Computed values

1. LiHgP (F-43m, no. 216), ε_biax = +1% in the (111) plane: DFT-LDA volume 18.3 Å³/atom
2. BaSrHfSnO₆ (F-43m, no. 216): DFT (PBE) volume 14.3 Å³/atom
3. SrCdZnAs₂ (P3m1, no. 156): DFT (PBEsol) volume 23.5 Å³/atom
4. tetragonal PbTiO3 (P4mm): DFT (PBEsol) volume 12.6 Å³/atom; vs measured: volume = 12.63 Å³/atom (diffraction)
5. GeSi₂N₄ (R3m, no. 160), P = 2.5 GPa: GFN1-xTB (tight binding) volume 9.3 Å³/atom
6. hcp Ni (P63/mmc), -0.8% biaxial strain in the (11-20) plane: CHGNet 0.3.0 (machine-learned potential) volume 10.7 Å³/atom; vs measured: unstrained Ni (Fm-3m): volume = 10.94 Å³/atom (diffraction)
7. Pb₂ZrTiO₆ (I4/m, no. 87): DFT (PBEsol) volume 13.0 Å³/atom
8. Se (P3121), +2% biaxial strain in the (0001) plane: r2SCAN+D3(BJ) volume 27.7 Å³/atom; vs measured: unstrained Se (P3121): volume = 27.26 Å³/atom (diffraction)
9. ordered Mo₀.₇₅W₀.₂₅Te₂ (Imm2, no. 44), ε_biax = +1% in the (010) plane: rev-vdW-DF2 volume 25.8 Å³/atom
10. Al2SeS (P-6m2), -0.75% biaxial strain in the (0001) plane: PBE+D3(BJ) volume 22.7 Å³/atom
11. AlSb: DFT (PBE) volume 30.1 Å³/atom; vs measured: volume = 28.86 Å³/atom (diffraction)
12. Ge13C3 (Cm): PET-OMat-S (machine-learned potential) volume 19.1 Å³/atom